First-principles data

ordered ScP0.25As0.75 [No. 65], ε_[010] = -3%, uniaxial / r2SCAN / unit-cell edge length a 7.727 angstrom / unit-cell edge length b 10.55 angstrom / length of lattice vector c 3.858 angstrom / crystallographic density D_x 4.600 g/cm^3 / ⟨d_NN⟩ 2.631 angstrom / distance from arsenic to the closest atom in its first coordination shell 2.638 angstrom
Ti3Au2In [No. 123] / r2SCAN / unit-cell edge length a 2.953 angstrom / length of lattice vector c 12.17 angstrom / crystallographic density D_x 10.21 g/cm^3 / ⟨d_NN⟩ 2.862 angstrom / avg. distance from In to its 12 NNs 3.006 angstrom
CdZnSi2SbP3 [No. 1], at 2 gigapascals / HSE06 / unit-cell edge length a 5.622 angstrom / unit-cell edge length b 5.706 angstrom / length of lattice vector c 6.629 angstrom / crystallographic density D_x 4.323 g/cm^3 / ⟨d_NN⟩ 2.330 angstrom / distance from silicon to the closest atom in its first coordination shell 2.246 angstrom
ordered In0.6Ga0.4P [No. 119] / r2SCAN / unit-cell edge length a 4.038 angstrom / length of lattice vector c 28.78 angstrom / crystallographic density D_x 4.521 g/cm^3 / ⟨d_NN⟩ 2.453 angstrom
Pb2SnSe2Te [No. 71] / r2SCAN / unit-cell edge length a 4.411 angstrom / unit-cell edge length b 6.249 angstrom / length of lattice vector c 13.24 angstrom / crystallographic density D_x 7.449 g/cm^3 / ⟨d_NN⟩ 3.074 angstrom / avg. distance from Pb to its 6 NNs 3.150 angstrom
ordered Mg0.5Zn0.5S [No. 122], ε_[110] = +1%, uniaxial / HSE06 / unit-cell edge length a 5.582 angstrom / length of lattice vector c 10.98 angstrom / crystallographic density D_x 2.986 g/cm^3 / ⟨d_NN⟩ 2.381 angstrom / distance from sulfur to the closest atom in its first coordination shell 2.359 angstrom / distance from sulfur to the furthest atom in its first coordination sphere 2.451 angstrom
In4GaP4As [No. 119], at 1 gigapascals / HSE06 / unit-cell edge length a 4.113 angstrom / length of lattice vector c 29.26 angstrom / crystallographic density D_x 4.883 g/cm^3 / ⟨d_NN⟩ 2.506 angstrom / distance from indium to the closest atom in its first coordination shell 2.537 angstrom / distance from indium to the furthest atom in its first coordination sphere 2.596 angstrom
B2PSb [No. 160], ε_[0001] = +1%, uniaxial / r2SCAN / unit-cell edge length a 3.472 angstrom / length of lattice vector c 34.44 angstrom / crystallographic density D_x 4.832 g/cm^3 / ⟨d_NN⟩ 2.059 angstrom / distance from antimony to the closest atom in its first coordination shell 2.180 angstrom / distance from antimony to the furthest atom in its first coordination sphere 2.321 angstrom
InSnO2 [No. 166] / r2SCAN / unit-cell edge length a 3.278 angstrom / length of lattice vector c 20.35 angstrom / crystallographic density D_x 6.986 g/cm^3 / ⟨d_NN⟩ 2.214 angstrom
In2Al2N3Sb [No. 6], ε_biax = +3% in the (100) plane / r2SCAN / unit-cell edge length a 5.779 angstrom / unit-cell edge length b 3.614 angstrom / length of lattice vector c 6.636 angstrom / crystallographic density D_x 5.361 g/cm^3 / ⟨d_NN⟩ 2.057 angstrom / distance from nitrogen to the closest atom in its first coordination shell 1.855 angstrom
BaGaPO [No. 156] / r2SCAN / unit-cell edge length a 4.027 angstrom / length of lattice vector c 6.203 angstrom / crystallographic density D_x 4.841 g/cm^3 / ⟨d_NN⟩ 2.182 angstrom
Sc2InAlC [P4/mmm] / r2SCAN / unit-cell edge length a 4.609 angstrom / length of lattice vector c 4.003 angstrom / crystallographic density D_x 4.760 g/cm^3 / ⟨d_NN⟩ 2.333 angstrom
ZnRhF6 [No. 148], ε_biax = +2.4% in the (0001) plane / r2SCAN / unit-cell edge length a 5.098 angstrom / length of lattice vector c 13.43 angstrom / crystallographic density D_x 4.653 g/cm^3 / ⟨d_NN⟩ 1.932 angstrom / distance from rhodium to the closest atom in its first coordination shell 1.920 angstrom / distance from rhodium to the furthest atom in its first coordination sphere 1.920 angstrom
Ba2IBr3 [P-4m2] / r2SCAN / unit-cell edge length a 5.577 angstrom / length of lattice vector c 7.894 angstrom / crystallographic density D_x 4.338 g/cm^3 / ⟨d_NN⟩ 3.400 angstrom
BaCuO2 [Cmcm] / r2SCAN / unit-cell edge length a 3.967 angstrom / unit-cell edge length b 16.46 angstrom / length of lattice vector c 4.036 angstrom / crystallographic density D_x 5.870 g/cm^3 / ⟨d_NN⟩ 2.064 angstrom
Fe2Co3Ge [No. 164] / r2SCAN / unit-cell edge length a 4.029 angstrom / length of lattice vector c 4.953 angstrom / crystallographic density D_x 8.613 g/cm^3 / ⟨d_NN⟩ 2.461 angstrom
In5NAs4 [R3m] / r2SCAN / unit-cell edge length a 4.172 angstrom / length of lattice vector c 51.27 angstrom / crystallographic density D_x 5.723 g/cm^3 / ⟨d_NN⟩ 2.497 angstrom
ordered GaP0.4As0.6 [No. 44] / r2SCAN / unit-cell edge length a 3.947 angstrom / unit-cell edge length b 19.72 angstrom / length of lattice vector c 5.576 angstrom / crystallographic density D_x 4.861 g/cm^3 / ⟨d_NN⟩ 2.391 angstrom
Cs3RbCu2P2 [Pm], -1.2% biaxial strain in the (100) plane / r2SCAN / unit-cell edge length a 6.402 angstrom / unit-cell edge length b 6.168 angstrom / length of lattice vector c 6.920 angstrom / crystallographic density D_x 4.375 g/cm^3 / ⟨d_NN⟩ 2.893 angstrom / distance from rubidium to the closest atom in its first coordination shell 3.525 angstrom
α-quartz silica, ε_[0001] = +1.5%, uniaxial / r2SCAN / unit-cell edge length a 4.913 angstrom / length of lattice vector c 5.498 angstrom / crystallographic density D_x 2.604 g/cm^3 / ⟨d_NN⟩ 1.613 angstrom / distance from silicon to the closest atom in its first coordination shell 1.613 angstrom / distance from silicon to the furthest atom in its first coordination sphere 1.617 angstrom [measured: unstrained SiO2 (quartz, P3221): a = 4.91, c = 5.41 Å (powder, natural mineral in iron ore, XRD Rietveld refinement); unstrained SiO2 (α-quartz, P3221): density 2.648 g/cm³ (calculated from cell)]
Sr2MgSb2 [No. 36], ε_[001] = -2.4%, uniaxial / HSE06 / unit-cell edge length a 4.794 angstrom / unit-cell edge length b 17.98 angstrom / length of lattice vector c 7.839 angstrom / crystallographic density D_x 4.356 g/cm^3 / ⟨d_NN⟩ 3.050 angstrom / distance from antimony to the closest atom in its first coordination shell 2.843 angstrom
InGaAl4P2Sb4 [No. 8] / r2SCAN / unit-cell edge length a 7.346 angstrom / unit-cell edge length b 12.70 angstrom / length of lattice vector c 7.346 angstrom / crystallographic density D_x 4.319 g/cm^3 / ⟨d_NN⟩ 2.488 angstrom / lattice angle β of the conventional cell 109.2 °
CdZn3Se2Te2 [No. 156] / r2SCAN / unit-cell edge length a 4.224 angstrom / length of lattice vector c 14.05 angstrom / crystallographic density D_x 5.520 g/cm^3 / ⟨d_NN⟩ 2.554 angstrom
Ba2CaS3 [No. 164] / r2SCAN / unit-cell edge length a 4.363 angstrom / length of lattice vector c 10.77 angstrom / crystallographic density D_x 3.844 g/cm^3 / ⟨d_NN⟩ 3.061 angstrom / avg. distance from Ba to its 6 NNs 3.167 angstrom
ordered GaP0.5Sb0.5 [No. 160], ε_[0001] = +1.2%, uniaxial / r2SCAN / unit-cell edge length a 4.088 angstrom / length of lattice vector c 20.39 angstrom / crystallographic density D_x 4.930 g/cm^3 / ⟨d_NN⟩ 2.447 angstrom / distance from antimony to the closest atom in its first coordination shell 2.574 angstrom / distance from antimony to the furthest atom in its first coordination sphere 2.671 angstrom
mercury telluride (HgTe) [No. 154], ε_biax = +1% in the (11-20) plane / HSE06 / unit-cell edge length a 4.742 angstrom / length of lattice vector c 10.43 angstrom / crystallographic density D_x 8.076 g/cm^3 / ⟨d_NN⟩ 2.692 angstrom / distance from mercury to the closest atom in its first coordination shell 2.691 angstrom / distance from mercury to the furthest atom in its first coordination sphere 2.692 angstrom [measured: unstrained HgTe (F-43m): density 8.17 g/cm³]
TiCrN [P4/nmm] / r2SCAN / unit-cell edge length a 2.949 angstrom / length of lattice vector c 7.092 angstrom / crystallographic density D_x 6.131 g/cm^3 / ⟨d_NN⟩ 2.011 angstrom / avg. distance from N to its 6 NNs 2.076 angstrom
Cu2ZnGeTe4 [I-4], -1.5% biaxial strain in the (001) plane / r2SCAN / unit-cell edge length a 5.932 angstrom / length of lattice vector c 12.19 angstrom / crystallographic density D_x 6.005 g/cm^3 / ⟨d_NN⟩ 2.569 angstrom / distance from tellurium to the closest atom in its first coordination shell 2.545 angstrom / distance from tellurium to the furthest atom in its first coordination sphere 2.636 angstrom [measured: unstrained Cu2ZnGeTe4 (stannite, I-42m): density 6.067 g/cm³ (300 K, X-ray)]
BeInAlTeSe3 [No. 1] / r2SCAN / unit-cell edge length a 5.737 angstrom / unit-cell edge length b 5.771 angstrom / length of lattice vector c 6.730 angstrom / crystallographic density D_x 4.704 g/cm^3 / ⟨d_NN⟩ 2.360 angstrom / distance from selenium to the closest atom in its first coordination shell 2.255 angstrom
AuGeAs [No. 156] / PBEsol / unit-cell edge length a 3.650 angstrom / length of lattice vector c 4.865 angstrom / crystallographic density D_x 10.19 g/cm^3 / ⟨d_NN⟩ 2.641 angstrom
LuIr [P63/mmc], -2.4% uniaxial strain along [0001] / r2SCAN / unit-cell edge length a 4.379 angstrom / length of lattice vector c 5.184 angstrom / crystallographic density D_x 14.16 g/cm^3 / ⟨d_NN⟩ 2.717 angstrom / distance from iridium to the closest atom in its first coordination shell 2.592 angstrom / distance from iridium to the furthest atom in its first coordination sphere 2.841 angstrom
CdHgC4N4Se4 [No. 82] / r2SCAN / unit-cell edge length a 11.78 angstrom / crystallographic density D_x 3.786 g/cm^3 / ⟨d_NN⟩ 1.527 angstrom / average Se nearest-neighbor distance 1.796 angstrom [measured: a = 11.658 Å (X-ray diffraction)]